1. CeCuO4Zn (I4mm): LDA+U average DOS within approximately ±0.2 eV of the Fermi level 0.158 states/eV per atom
2. NbSe2 (niobium(IV) selenide), sheet, uniaxial ΔL/L0 = +2.4% along the in-plane direction orthogonal to a shortest lattice vector: GGA-PBEsol work function Φ 5.61 eV
3. GeN8Si5 (I-4), P = 8 GPa: PBE0@PBE calculated smallest valence-to-conduction band gap at the same k-point 6.296 eV
4. Sc3GaAl2N6 (Cm): r²SCAN calculated energy band gap 2.98 eV
5. MoSe4W (P-6m2), (0001) biaxial strain, ε = -1.2%: PBE0@PBE calculated smallest valence-to-conduction band gap at the same k-point 2.793 eV [expt.: unstrained MoSe4W (alloy, P63/mmc): smallest direct gap 1.6 eV (80 K, reflectance)]
6. SeTe3W2 (P-3m1): GGA-PBE directionally averaged hole effective mass (harmonic mean) 0.645 m0
7. P (elemental phosphorus) (Cmce): PBEsol+D3 calculated energy band gap 0.00 eV [expt.: band gap 0.3 eV (black phosphorus, direct)]
8. AlCu2InO4 (P-3m1): GGA-PBE formation energy -1.51 eV per atom
9. PbB2GeO6 (R-3): MACE-MPA-0 (machine-learned potential) Hill shear modulus 54.04 GPa, polycrystalline Young's modulus (Hill) 140.9 GPa, elastic stiffness coefficient c11 263.8 GPa, elastic stiffness coefficient c12 77.98 GPa, elastic stiffness coefficient c13 83.24 GPa, elastic stiffness coefficient c33 126.9 GPa
10. Bi2Ga2S3SeTe2, sheet: GGA-PBE (remark: doubtful) IP 5.32 eV
11. Zr2GeSiO8 (I-4), -1% biaxial strain in the (100) plane: GGA-PBE unit-cell parameter c 10.55 angstrom, density 5.524 g/cm3, average distance from each atom to its closest neighbor 1.798 angstrom, d_min(Zr–first shell) 2.119 angstrom, distance from zirconium to the furthest atom in its first coordination sphere 2.334 angstrom, (100) out-of-plane strain 0.829 %
12. SrSe (strontium monoselenide) (Fm-3m), at the lattice parameters of SrS: GGA-PBE calculated energy band gap 1.97 eV [expt.: unstrained SrSe (Fm-3m): band gap 3.81 eV (single crystal, optical spectra)]
13. TiSiO4 (titanium orthosilicate) (F-43m), under +3.6% shear between [110] and [001]: r²SCAN (remark: doubtful) average electron effective mass 4.09 m0
14. AlInO3 (R-3c), on the lattice of ScInO3: r²SCAN average distance from each atom to its closest neighbor 2.083 angstrom, average Al-site bond length (6 nearest neighbors) 2.071 angstrom
15. BaSrTi2O6 (Cm), -3% biaxial strain in the (001) plane: MACE-MPA-0 (machine-learned potential) energy difference ΔE with respect to the unstrained lattice 10.55 meV per atom, mean in-plane stress σ∥ (positive = tensile) -5.111 GPa
16. BiSb (bismuth antimonide) (Fm-3m): PBE+D3(BJ) formation energy 0.02 eV per atom
17. MgZnP2C2 (Pmm2): GGA-PBEsol density 2.965 g/cm3, average distance from each atom to its closest neighbor 1.901 angstrom, a-axis lattice constant 2.577 angstrom, unit cell dimension b 4.118 angstrom, unit-cell parameter c 9.271 angstrom, average Zn-site bond length (6 nearest neighbors) 2.547 angstrom
18. Ba2O6SnTi (P4/mmm): rVV10 formation energy -2.86 eV per atom
19. MoN3W2 (I4/mmm), P = 2 GPa: GGA-PBE average DOS within approximately ±0.2 eV of the Fermi level 0.310 states/eV per atom
20. MoN5W4 (P-6m2), (0001) biaxial strain, ε = -2%: LAK average DOS within approximately ±0.2 eV of the Fermi level 0.484 states/eV per atom, energy difference ΔE with respect to the unstrained lattice 19.39 meV per atom, mean in-plane stress σ∥ (positive = tensile) -14.81 GPa
21. NiRu2 (P4/nmm), (100) biaxial strain, ε = +1%: GGA-PBEsol mean atomic volume 12.6 Å3/atom
22. Hf5N6W (P4/mmm): MACE-MPA-0 (machine-learned potential) elastic stiffness coefficient c44 75.64 GPa, Poisson's ratio (Voigt–Reuss–Hill average) 0.331, longitudinal sound velocity vl (polycrystalline) 5.691 km/s, transverse wave speed cT in a polycrystalline solid 2.858 km/s, elastic-constant Debye temperature TD 423.5 K
23. AlIn6N7 (I-4m2): PET-OMAD-S (machine-learned potential) formation energy -0.19 eV per atom
24. OSm (Fm-3m), P = 3 GPa: SevenNet-l3i5 (machine-learned potential) mean atomic volume 15.0 Å3/atom [expt.: OSm (Fm-3m) at ambient pressure: volume 15.52 Å³/atom (diffraction)]